First-principles data

Within HSE03, a neutral As interstitial in WZ AlAs (36-atom simulation cell) is found to have a calculated largest gap near E_F of 0.716 eV, a calculated HOMO-LUMO gap of 0.000 eV, a net magnetic moment of the simulation cell (spin only) of 1 μB and a highest spin magnetic moment among all atomic sites of 0.133 μB. In experiments on undoped AlAs (zinc blende, F-43m), the band gap is 2.1 eV (photoresponse of surface barrier contact). Al substituting for Ga (site 2 of 4) in Ga7P6As (space group Cm) (1 in 14) was studied in PBE+D3, where its calculated largest gap near E_F equals 1.444 eV and its calculated HOMO-LUMO gap equals 1.444 eV. Within HSEsol, a neutral Ga vacancy in AlGa2As3 (space group I-4m2) (54-atom cell) is found to have a calculated largest gap near E_F of 0.677 eV, a calculated HOMO-LUMO gap of 0.408 eV, a net magnetic moment of the simulation cell (spin only) of 3 μB and a highest spin magnetic moment among all atomic sites of 0.282 μB. Within PBEsol, F substituting for O (site 5 of 6) in HfTi3O8 (space group Amm2) (3.12% F) (remark: doubtful: the moment doesn't fit the electron count, so bands are partly filled on this k-mesh) is found to have a calculated largest gap near E_F of 2.824 eV and a calculated HOMO-LUMO gap of 0.000 eV. Within HSE06@PBE, a neutral O vacancy (site 2 of 6) in GaAl3O6 (space group Cm) (30-atom cell) is found to have a calculated largest gap near E_F of 3.306 eV and a calculated HOMO-LUMO gap of 3.306 eV. Measurements on GaAl3O6 (alloy, R-3c) find a band gap of 7.88 eV (film, XPS energy-loss onset). Cu2GeO4 (space group Fddd) was studied in PBE+D3(BJ)+U (remark: doubtful), where its calculated largest gap near E_F equals 1.191 eV. Within HSE06, a neutral I vacancy defect in Ag2Br2INa (space group P3m1) (24-atom simulation cell) is found to have a calculated largest gap near E_F of 1.292 eV and a calculated HOMO-LUMO gap of 0.000 eV. Within HSE06@PBE, a neutral interstitial C atom in wurtzite SeZn (36-atom simulation cell) (remark: doubtful) is found to have a calculated largest gap near E_F of 1.079 eV. Experiment gives undoped SeZn (wurtzite, P63mc) a band gap of 2.8 eV. In replacing Al in Al2CdS4 (space group I41/amd) (substitution level 1/8) was studied in PBE0@PBE, where its calculated largest gap near E_F equals 3.798 eV and its calculated HOMO-LUMO gap equals 3.798 eV. When undoped Al2CdS4 (tetragonal, I-4) is measured, the band gap is 4.2 eV (approximate). Within HSE06+D3(BJ), GaIn3S4 (space group P3m1) is found to have a calculated largest gap near E_F of 1.700 eV and a calculated HOMO-LUMO gap of 1.700 eV. A neutral O vacancy defect (4-fold site) in polar orthorhombic O2Zr (24-atom simulation cell) was studied in PBE, where its calculated largest gap near E_F equals 2.203 eV and its calculated HOMO-LUMO gap equals 1.124 eV. Experimentally, O2Zr (phase not stated) has a band gap of 5.8 eV (gate oxide). Al replacing In (5-fold site) in In2S3 (space group P61) (substitution level 1/12) was studied in HSE06@PBE, where its calculated largest gap near E_F equals 2.713 eV and its calculated HOMO-LUMO gap equals 2.713 eV. Experiment gives undoped In2S3 (I41/amd) a band gap of 2.12 eV (powder, optical characterisation). Within RPBE, Fe replacing Si (6-fold site) in gamma-N4Si3 (x_Fe = 16.7%) is found to have a calculated largest gap near E_F of 0.424 eV and a calculated HOMO-LUMO gap of 0.424 eV. Experiment gives undoped N4Si3 (cubic spinel, Fd-3m) a band gap of 4.8 eV (powder, soft X-ray absorption and emission spectroscopy). Mo3S8W (space group Pmm2) was studied in LDA, where its calculated largest gap near E_F equals 0.700 eV and its calculated HOMO-LUMO gap equals 0.700 eV. Cd replacing Bi (site 1 of 2) in Bi2GaO6Sc (space group R3) (substitution level 1/8) was studied in LDA, where its calculated largest gap near E_F equals 2.940 eV and its calculated HOMO-LUMO gap equals 0.000 eV. Ge2SiN4 (space group Imma) was studied in HSE06@PBE, where its calculated largest gap near E_F equals 3.446 eV and its calculated HOMO-LUMO gap equals 3.446 eV. Sb replacing Ti in tetragonal O3PbTi (1-in-8 doping, with +2% equibiaxial strain parallel to (001)) was studied in r²SCAN, where its calculated largest gap near E_F equals 2.366 eV and its calculated HOMO-LUMO gap equals 0.000 eV. S replacing P (site 3 of 6) in BGa5P6 (space group P3m1) (substitution level 1/18) was studied in LDA, where its calculated largest gap near E_F equals 0.514 eV and its calculated HOMO-LUMO gap equals 0.000 eV. Within PBE0@PBE, F substituting for O (site 1 of 4) in GeSiO4 (space group P21) (1 in 16) (remark: doubtful) is found to have a calculated largest gap near E_F of 2.766 eV. Within optB86b-vdW, La5O9Y (space group P3m1) is found to have a calculated largest gap near E_F of 3.775 eV and a calculated HOMO-LUMO gap of 3.775 eV. Within HSEsol, Br4CsK3 (space group Im-3m) is found to have a calculated largest gap near E_F of 4.859 eV and a calculated HOMO-LUMO gap of 4.859 eV. Within LDA, a neutral interstitial O atom in AlN3Sc2 (space group P21/m) (24-atom simulation cell) is found to have a calculated largest gap near E_F of 0.283 eV and a calculated HOMO-LUMO gap of 0.283 eV. Ge6TeSe5 (space group Cm) was studied in PBE+rVV10L, where its calculated largest gap near E_F equals 0.291 eV and its calculated HOMO-LUMO gap equals 0.291 eV. A neutral Ta vacancy defect in cubic KO3Ta (35-atom simulation cell) was studied in BLYP, where its calculated largest gap near E_F equals 2.420 eV and its calculated HOMO-LUMO gap equals 0.000 eV. In the lab, undoped KO3Ta (Pm-3m) shows a band gap of 3.4 eV.